Simulation summary

RbMgBi (P4/nmm) by r2SCAN => volume per atom 36 Å³ per atom
MnFe2Ni (P4mm) by PBEsol (remark: doubtful) => volume per atom 10 Å³ per atom
TiNb2C (P63/mmc) by SevenNet-0 (machine-learned potential) => volume per atom 15 Å³ per atom
PdCo2Ge2 (P4/mbm) by r2SCAN => volume per atom 13 Å³ per atom
eta-AuSn4 (Ccce) by PBEsol => volume per atom 25 Å³ per atom [expt.: AuSn4 (Aea2): volume = 24.84 Å³/atom (diffraction)]
Ag2Ga2STe3 (C2) by r2SCAN => volume per atom 28 Å³ per atom
ZrICl (Cm) by r²SCAN+D3(BJ)-ATM => volume per atom 29 Å³ per atom
NaLiZnTe2 (P3m1) by r2SCAN => volume per atom 26 Å³ per atom